DFT results

Crystal & Symmetry & Case & Theory & Remark & Highest zone-center phonon frequency [cm-1] & lab value \\
\hline
GaAl₂InBAs₅ & Cm & (001)-plane biaxial strain: +3% & MACE-MPA-0 (machine-learned potential) & without LO-TO splitting & 427 & - \\
InS & Pnnm & (010) biaxial strain, ε_∥ = -4.5%, ε_⊥ = 0 & r2SCAN meta-GGA & without LO-TO splitting & 342 & unstrained InS (Pnnm): highest zone-centre phonon = 317.6 cm⁻¹ (single crystal, 300 K, Raman scattering) \\
GaSb-I & - & (001)-plane biaxial strain: +2% & PET-OMat-S (machine-learned potential) & without LO-TO splitting & 204 & unstrained GaSb (zinc blende, F-43m): highest zone-centre phonon = 225.6 cm⁻¹ (Raman scattering) \\
LiTa₂ & P2₁/m & same cell size and shape as Ta₂Cu & r2SCAN meta-GGA & without LO-TO splitting & 501 & - \\